crystal  space group  method  remark  result  experiment
TlFeCl3  C2/c  r2SCAN+U+rVV10  -  maximum magnetic moment on an individual atom 3.58 Bohr magnetons; magnetic polarization J 0.00 T; ferromagnetic stabilization energy relative to the lowest competing magnetic order -2 meV per magnetic atom  -
CrO  P4/mbm  r2SCAN+U  -  maximum magnetic moment on an individual atom 2.98 Bohr magnetons; magnetic polarization J 0.00 T; ferromagnetic stabilization energy relative to the lowest competing magnetic order -269 meV per magnetic atom  -
Gd4Mg5Ag7  P-43m  PBE  -  maximum magnetic moment on an individual atom 7.04 Bohr magnetons; magnetic polarization J 0.97 T; magnitude of the spin polarisation P at the Fermi energy 15 %; ferromagnetic stabilization energy relative to the lowest competing magnetic order 2 meV per magnetic atom  -
MgCoN  P4₂/mmc, no. 131  r2SCAN  -  maximum magnetic moment on an individual atom 1.37 Bohr magnetons; magnetic polarization J 0.00 T; magnitude of the spin polarisation P at the Fermi energy 0.0 %; ferromagnetic stabilization energy relative to the lowest competing magnetic order -77.6 meV per magnetic atom  -
CrO₂  Pmmn, no. 59  PBE  -  maximum magnetic moment on an individual atom 1.66 Bohr magnetons; magnetic polarization J 0.63 T; magnitude of the spin polarisation P at the Fermi energy 100 %; ferromagnetic stabilization energy relative to the lowest competing magnetic order 1 meV per magnetic atom  CrO2 (rutile, P42/mnm): saturation magnetisation = 0.647 T (293 K)
perovskite RbMnF3  Pm-3m  r2SCAN+rVV10  -  maximum magnetic moment on an individual atom 4.20 Bohr magnetons; magnetic polarization J 0.00 T; ferromagnetic stabilization energy relative to the lowest competing magnetic order -49 meV per magnetic atom  -
Fe₂O₂(OH)Cl  Pmn2₁, no. 31  r2SCAN+U+rVV10  -  maximum magnetic moment on an individual atom 3.89 Bohr magnetons; magnetic polarization J 0.00 T; ferromagnetic stabilization energy relative to the lowest competing magnetic order -207.9 meV per magnetic atom  -
Ba₂MnO₄  I4/mmm, no. 139  r2SCAN+rVV10  -  maximum magnetic moment on an individual atom 2.46 Bohr magnetons; magnetic polarization J 0.00 T; ferromagnetic stabilization energy relative to the lowest competing magnetic order -50 meV per magnetic atom  -
K₄ZnFe₂GeO₈  P1, no. 1  r2SCAN  -  maximum magnetic moment on an individual atom 3.51 Bohr magnetons; magnetic polarization J 0.00 T; ferromagnetic stabilization energy relative to the lowest competing magnetic order -336 meV per magnetic atom  -
ScUO₄  I4/mcm, no. 140  r2SCAN  the magnetic order is undecided  maximum magnetic moment on an individual atom 0.88 Bohr magnetons; magnetic polarization J 0.16 T; ferromagnetic stabilization energy relative to the lowest competing magnetic order 0.0 meV per magnetic atom  -
Mn₇Bi₈  P3̄m1, no. 164  r2SCAN+rVV10  -  maximum magnetic moment on an individual atom 3.99 Bohr magnetons; magnetic polarization J 0.80 T; magnitude of the spin polarisation P at the Fermi energy 33 %; ferromagnetic stabilization energy relative to the lowest competing magnetic order 62 meV per magnetic atom  -
CuFe2O4  I-4  r2SCAN  -  maximum magnetic moment on an individual atom 3.51 Bohr magnetons; magnetic polarization J 0.13 T; ferromagnetic stabilization energy relative to the lowest competing magnetic order -221 meV per magnetic atom  CuFe2O4 (tetragonal spinel, I41/amd): saturation magnetisation = 0.17 T
kagome Fe₃Sn₂  R3̄m, no. 166  PBE  -  maximum magnetic moment on an individual atom 2.15 Bohr magnetons; magnetic polarization J 0.88 T; magnitude of the spin polarisation P at the Fermi energy 40 %; ferromagnetic stabilization energy relative to the lowest competing magnetic order 17 meV per magnetic atom  ordered moment = 2.02 μB (rhombohedral, for Fe, 4.2 K), net moment = 1.26 μB/atom (roughly, at 5 K, by magnetometry, on a single crystal)
LiMn₈Ge₃  I4̄m2, no. 119  r2SCAN  -  maximum magnetic moment on an individual atom 3.81 Bohr magnetons; magnetic polarization J 0.33 T; magnitude of the spin polarisation P at the Fermi energy 50 %; ferromagnetic stabilization energy relative to the lowest competing magnetic order -172 meV per magnetic atom  -
Sr₂CrSbO₆  Fm3̄m, no. 225  r2SCAN+U  -  maximum magnetic moment on an individual atom 2.41 Bohr magnetons; magnetic polarization J 0.00 T; ferromagnetic stabilization energy relative to the lowest competing magnetic order -6 meV per magnetic atom  Sr2CrSbO6 (P-1): ordered moment = 2.368 μB (for Cr, 2 K, neutron powder diffraction)
Cr₂VO₇  P2₁, no. 4  r2SCAN+U  -  maximum magnetic moment on an individual atom 2.26 Bohr magnetons; magnetic polarization J 0.00 T; ferromagnetic stabilization energy relative to the lowest competing magnetic order -5 meV per magnetic atom  -